Calculated properties

* Co2OsGe4Te2 (#14): r²SCAN theoretical smallest direct band-gap energy E_g,dir 0.53 eV
* Ba3BeO3(O2) (#28): GGA-PBEsol shear elastic modulus 26 GPa, Young's modulus (Y) 68 GPa
* Mg5Tc2N8 (#6): HSE06 theoretical smallest direct band-gap energy E_g,dir 2.90 eV
* Ca3SiO (#194): r2SCAN+rVV10 theoretical VBM–CBM gap 0.8 eV [observed: Ca3SiO (Pnma): band gap 0.87 eV (powder, diffuse reflectance)]